## orthorhombic HgCu5 [No. 38]
PET-MAD-S 1.6 (machine-learned potential) results
E_f: 0.1 eV atom⁻¹

## orthorhombic Si3GeC2 [No. 36], +1% [100] uniaxial strain, lateral dimensions fixed
GGA-PBEsol results
directional harmonic mean hole mass ⟨1/m_h*⟩⁻¹: 0.658 m0
strain energy per atom: 1.126 meV/atom
uniaxial tensile stress (negative in compression): 3.191 GPa

## RbY2TlSe4 [P-6m2], +1% biaxial strain in the (11-20) plane
GGA-PBEsol results
calculated bandgap: 1.5 eV

## rhombohedral SrAl2TiO6 [No. 155]
mBJ results
electron band mass: 1.49 m0

## In4N2PSb [Amm2]
HSE results
remark: doubtful: it includes the strain energy of another functional's geometry
E_f: 0.2 eV atom⁻¹

## trigonal VWMoSe6 [No. 156]
r²SCAN results
net magnetization: 0.1 Bohr magnetons per atom

## tetragonal Sc3Ir2Zn [No. 123]
DFT-LDA results
mean atomic volume: 16 Å³/atom

## monoclinic C5H13O3P [No. 14], P = 1 GPa
DFT-LDA results
electron band mass: 0.71 m0

## tetragonal Cs2MnF4 [No. 139]
GGA-PBEsol results
Voigt–Reuss–Hill shear modulus: 14.42 GPa
Young's modulus (Voigt–Reuss–Hill average): 38.08 GPa
largest on-site spin moment: 4.261 μ_B
Poisson's ratio ν_H in the Hill approximation: 0.320
polycrystalline longitudinal sound velocity: 3.339 km/s
isotropic aggregate V_S: 1.718 km/s

## monoclinic Cd2Hg8Se3STe6 [No. 6]
r²SCAN results
lattice parameter a: 7.841 angstrom
unit cell dimension b: 4.527 angstrom
lattice constant c: 18.62 angstrom
mass density: 7.268 g/cm3
mean nearest-neighbour distance: 2.732 angstrom
conventional unit cell angle β: 98.05 degrees

## rhombohedral Ge2STe [No. 160]
MACE-MPA-0 (machine-learned potential) results
remark: without LO-TO splitting
highest-frequency Γ mode without LO–TO splitting: 208 cm-1

## monoclinic C6H6IP [No. 11], P = 1 GPa
r²SCAN+D3(BJ)-ATM results
mean atomic volume: 12 Å³/atom

## rhombohedral Ag7Zr6F31 [No. 148]
HSE results
electron band mass: 0.72 m0

## triclinic C8H6N2O2Se4 [No. 2], under biaxial strain of -0.8% in the (100) plane
mTASK results
directional harmonic mean hole mass ⟨1/m_h*⟩⁻¹: 0.644 m0

## trigonal LaNiO6Br [No. 149]
GGA-PBEsol results
remark: not the ground state; doubtful: two programs disagree under PBEsol
mean atomic volume: 13 Å³/atom

## orthorhombic Nb4Cu [No. 69]
r²SCAN results
mass density: 8.606 g/cm3
mean nearest-neighbour distance: 2.715 angstrom
lattice parameter a: 3.415 angstrom
unit cell dimension b: 4.322 angstrom
lattice constant c: 22.76 angstrom
Cu-site bond length averaged over the 14 nearest neighbours: 2.899 angstrom

## rhombohedral Pb2SeBr2 [No. 166]
rev-vdW-DF2 results
electron band mass: 0.26 m0

## InSbSnTe4, two-dimensional structure
GGA-PBEsol results
remark: doubtful
VBM depth below vacuum: 4.7 eV

## hexagonal UReB3 [No. 194], +0.8% uniaxial strain parallel to [11-20]
MACE-MPA-0 (machine-learned potential) results
mean atomic volume: 12 Å³/atom
experiment: unstrained UReB3 (P63/mmc): volume 11.40 Å³/atom (diffraction)

## monoclinic Rb2Co2O3F2 [No. 8]
PBE+U results
E_f: -1.9 eV atom⁻¹

## Pb8S5Se3 [C2/m], C2/m order with 38% unlike pairs
r²SCAN results
total energy with respect to the Cm configuration with 42% unlike-atom pairs: -0.757 meV/atom

## Mo3VS8 [Pmm2]
vdW-DF2 results
E_f: -0.9 eV atom⁻¹

## hexagonal TiCoGe [No. 189], P = 2.5 GPa
DFT-LDA results
net magnetization: 0.0 Bohr magnetons per atom

## Zr2Ti2S7Se [Cm]
r²SCAN results
remark: doubtful: the gap is so narrow that the bands may be inverted
directional harmonic mean hole mass ⟨1/m_h*⟩⁻¹: 0.585 m0

## orthorhombic C3H20N4S10 [No. 42], P = 1 GPa
PBE0 results
calculated bandgap: 3.2 eV

## rhombohedral YAuSTe [No. 166], using the LaAuSTe cell parameters
vdW-DF-cx results
DOS near E_F (about ±0.2 eV): 0.022 states/eV per atom

## tetragonal MgAl2Te4 [No. 97], P = 4 GPa
SevenNet-l3i5 (machine-learned potential) results
mean atomic volume: 27 Å³/atom

## monoclinic K2TiBr4I2 [No. 12], P = 6 GPa
MVS results
directional harmonic mean hole mass ⟨1/m_h*⟩⁻¹: 0.769 m0
median photon energy hν for optical transitions: 4.217 eV

## ZrCrAl6 [P4/mmm]
HSE results
calculated bandgap: 0.0 eV

## trigonal HfMn3Mg8 [No. 156]
r²SCAN results
net magnetization: 0.9 Bohr magnetons per atom

## BaAgIn6 [P4/mmm]
MS2 results
remark: doubtful: it includes the strain energy of another functional's geometry
E_f: -0.3 eV atom⁻¹

## TaPdTe4 [Cm], -0.5% biaxial strain in the (100) plane
r²SCAN+rVV10 results
first-shell Pd bond distance (max.): 3.167 angstrom
(100) out-of-plane strain: 0.646 %